Calculated properties

compound & space group & system & method & remark & volume [Å³/atom] & lab value \\
\hline
ordered Sc$_{0.25}$Al$_{0.75}$N & P3m1 & under biaxial strain of -2% in the (0001) plane & SevenNet-l3i5 (machine-learned potential) & - & 11.3 & - \\
GeSi2 & P3m1 & -1.2% uniaxial strain along [0001] & MS1 & - & 20.7 & - \\
ordered In$_{0.8}$Ga$_{0.2}$N & C2/m & - & PET-OMat-S (machine-learned potential) & - & 12.4 & - \\
HgZn3S2Se2 & Pm & +3% uniaxial strain along [100] & DFT (r2SCAN) & - & 23.0 & - \\
Ti$_{3}$Au & P4/mmm & - & DFT (LDA) & - & 16.0 & Ti3Au (Pm-3m): volume = 17.83 Å³/atom (diffraction) \\
K$_{2}$ScH$_{5}$ & P4/mmm & - & DFT-PBEsol & - & 19.0 & - \\
HfZn$_{3}$ & Pm$\bar{3}$m & - & PET-OMAD-S (machine-learned potential) & - & 15.9 & - \\
Co4CuAgAl4 & Pm & - & EAM (force field) & doubtful: it relaxed to a cell whose proportions differ from the given one's by over 8% & 14.0 & - \\
Co$_{3}$N & P6$_{3}$22 & +0.75% uniaxial strain parallel to [0001] & MACE-MPA-0 (machine-learned potential) & - & 9.5 & - \\
Sr$_{2}$IrRhIn$_{4}$ & Amm2 & - & DFT (r2SCAN) & - & 24.2 & - \\
ScMnAsO & P4/nmm & -0.5% biaxial strain in the (001) plane & hybrid DFT (HSE06) & doubtful & 16.1 & - \\
Ra$_{2}$SeF$_{2}$ & I4/mmm & - & DFT (r2SCAN) & - & 26.6 & - \\
ordered ZnS$_{0.75}$Se$_{0.25}$ & P3m1 & - & vdW-DF-cx & - & 20.2 & - \\
Cs$_{2}$Ga$_{2}$As$_{2}$O & C2/m & - & revPBE0 & - & 27.9 & - \\
Pt$_{3}$Pd$_{5}$ & R$\bar{3}$m & - & optB88-vdW & - & 15.4 & - \\
WB2 & Pmmn & - & DFT (r2SCAN) & - & 9.5 & WB2 (P6/mmm): volume = 8.03 Å³/atom (diffraction) \\
Cs$_{2}$Zn$_{2}$SnTe$_{4}$ & C2/m & - & PBEsol+U & - & 34.6 & - \\
CuCoP & P4/nmm & - & DFT (LDA) & - & 11.3 & - \\
ordered Mg$_{0.5}$Zn$_{0.5}$Se & P3m1 & - & DFT (LDA) & - & 23.4 & - \\
Al$_{2}$B$_{4}$AsP$_{5}$ & Cm & - & PET-OMat-S (machine-learned potential) & - & 14.9 & - \\
ordered InSb$_{0.75}$P$_{0.25}$ & P$\bar{4}$3m & - & DFT-PBEsol & - & 32.1 & - \\
ordered MgMnSi$_{0.75}$Ge$_{0.25}$ & I4mm & +1% uniaxial strain parallel to [110] & hybrid DFT (HSE06) & not the ground state; doubtful & 18.3 & - \\
ordered Sn$_{0.75}$Ge$_{0.25}$O$_{2}$ & P$\bar{4}$m2 & under biaxial strain of -1% in the (110) plane & DFT-PBEsol & - & 12.9 & - \\
YAu$_{2}$Ge$_{2}$ & I4/mmm & - & HSEsol & - & 19.1 & - \\